With AM05, we obtain for rhombohedral SbGaF6 (No. 148) (remark: doubtful) a harmonic mean of the directional hole effective masses of 2.180 mₑ.
Calculations on Ti2Rh (I4/mmm) with r²SCAN yield a volume per atom of 15.3 A^3/atom.
Calculations on hexagonal Na3Ba3Sb2Bi (No. 189) (under 3 GPa) with LDA yield a volume per atom of 30.8 A^3/atom.
With MACE-MPA-0 (machine-learned potential), we obtain for potarite (PdHg) a volume per atom of 18.0 A^3/atom. Experimentally, PdHg (P4/mmm) has a volume of 16.95 Å³/atom (diffraction).
Calculations on triclinic C3H5N9 (No. 2) with r2SCAN+D3(BJ)-ATM yield a calculated lowest direct band-gap energy E_dir of 3.670 eV.
With PBEsol, we obtain for rhombohedral Hg2Zn3STe4 (No. 160) a volume per atom of 28.7 A^3/atom.
With LAK, we obtain for rhombohedral ScHf3Co8 (No. 160) (remark: doubtful: it includes the strain energy of another functional's geometry) a formation energy of 0.07 eV per atom.
With r²SCAN, we obtain for tetragonal CsRbIrCl4Br2 (No. 119) ((001) biaxial strain, ε = +1.2%) a net magnetic moment μ of 0.11 μB per atom.
Calculations on Cu2HgSiS2TeSe (P1) with PET-OMAD-S (machine-learned potential) yield a bulk modulus K of 67 GPa.
Calculations on MgCdTe2 (P-4m2) with GLLB-SC yield a calculated E_gap of 2.55 eV.
Calculations on orthorhombic Ni3Zn3Ga2 (No. 47) with r²SCAN yield a near-Fermi-level density of states (DOS, window half-width ≈ 0.2 eV) of 0.438 states/eV per atom.
Calculations on tetragonal TiMnCo4Sn2 (No. 129) with r²SCAN (remark: doubtful: it includes the strain energy of another functional's geometry) yield a formation energy of -0.28 eV per atom.